VPt2Al4 in R-3m (+3% uniaxial strain along [1-100]) was studied in HSE06 (remark: not the ground state), where its density of states within about 0.4 eV of the Fermi level equals 0.299 states/eV per atom. In the lab, C28H16N2 (C2/c) at ambient pressure shows a volume of 10.38 Å³/atom (190 K, diffraction). C28H16N2 in C2/c (at 4.5 GPa) was studied in r2SCAN+D3(BJ) (remark: doubtful: the cell isn't fully relaxed), where its volume equals 8 Å³ per atom. Within SevenNet-0 (machine-learned potential), rhombohedral Pb<sub>3</sub>CdSe<sub>2</sub>Te<sub>2</sub> in R-3m is found to have a bulk modulus of 43 GPa. As measured, ZrO2 (P42/nmc) has a volume of 11.16 Å³/atom (diffraction). Within WC, tetragonal zirconium dioxide in P4<sub>2</sub>/nmc is found to have a volume of 11 Å³ per atom. orthorhombic MnFe<sub>3</sub>N<sub>4</sub> in Fmm2 was studied in MACE-MPA-0 (machine-learned potential), where its volume equals 10 Å³ per atom. CsRbCdNiF6 in F-43m (spins alternating (111) planes) was studied in HISS, where its calculated band gap equals 6.9 eV. Within SOGGA11, PtGe2SSe2 in P3m1 is found to have a formation energy of -0.1 eV per atom. orthorhombic CsKBi<sub>3</sub> in Fmmm was studied in PET-MAD-S 1.6 (machine-learned potential) (remark: doubtful: it relaxed to a cell whose proportions differ from the given one's by over 8%), where its bulk modulus equals 10 GPa. orthorhombic ordered Ba<sub>0.5</sub>Ca<sub>0.5</sub>TiO<sub>3</sub> in Amm2 (under biaxial strain of -3% in the (010) plane) was studied in MACE-MPA-0 (machine-learned potential), where its volume equals 12 Å³ per atom. monoclinic Cr<sub>5</sub>Al in C2/m was studied in rev-vdW-DF2 (remark: doubtful: it includes the strain energy of another functional's geometry), where its formation energy equals 0.0 eV per atom. In experiments on unstrained MoNi3 (Pmmn), the volume is 11.90 Å³/atom (diffraction). Within PBEsol, orthorhombic MoNi<sub>3</sub> in Pmmn (under biaxial strain of +1.6% in the (001) plane) is found to have a volume of 12 Å³ per atom. Within r2SCAN-L, tetragonal CrPt<sub>5</sub>P in P4/mmm (spin-unpolarized) is found to have a density of states within about 0.4 eV of the Fermi level of 1.195 states/eV per atom. tetragonal AgCdPS<sub>4</sub> in I-4 was studied in SevenNet-0 (machine-learned potential), where its volume equals 25 Å³ per atom. Within LDA, Rb2CdGeSe4 in I-4 (on the lattice of K2CdGeSe4) is found to have a hole mass (harmonic mean over directions) of 0.512 m_e. Within SevenNet-0 (machine-learned potential), hexagonal SnMg<sub>2</sub>F<sub>6</sub> in P-62m is found to have a bulk modulus of 58 GPa. Within HSE06, orthorhombic Rb<sub>2</sub>Ag<sub>2</sub>SnSe<sub>4</sub> in C222 is found to have a calculated smallest direct gap of 1.848 eV and a median energy of the optical transitions of 6.268 eV. rhombohedral TiVMo<sub>2</sub>O<sub>6</sub> in R3 (uniaxial strain ε = -1% along [0001]) was studied in r2SCAN (remark: doubtful), where its net magnetic moment equals 0.4 μB per atom. orthorhombic potassium peroxide in Cmce (ε = +1.5% along [100], all other strain components zero) was studied in PBEsol, where its mean electron effective mass equals 0.98 electron masses. orthorhombic Sn<sub>2</sub>MgO<sub>3</sub> in Pmn2<sub>1</sub> was studied in rev-vdW-DF2, where its calculated smallest direct gap equals 1.470 eV. Within B1WC, Li3CeSb2 in P-3m1 (+1.2% shear strain between [11-20] and [1-100]) is found to have a largest spin moment on one atom of 0.986 μB. Within SevenNet-l3i5 (machine-learned potential), tetragonal ordered Pt<sub>3</sub>In<sub>0.5</sub>Al<sub>0.25</sub>Ga<sub>0.25</sub> in I4/mmm is found to have a formation energy of -0.5 eV per atom. orthorhombic NbRu<sub>4</sub>Al<sub>3</sub> in Cmmm (under biaxial strain of -1.6% in the (100) plane) was studied in HSE06, where its volume equals 13 Å³ per atom. orthorhombic Sr<sub>2</sub>CdAsSb in Cmc2<sub>1</sub> was studied in PBEsol, where its hole mass (harmonic mean over directions) equals 0.248 m_e. Within PBEsol, tetragonal LuPd<sub>4</sub> in I4/m is found to have a lowest optical phonon at the zone centre (negative if imaginary) of 111.2 cm⁻¹.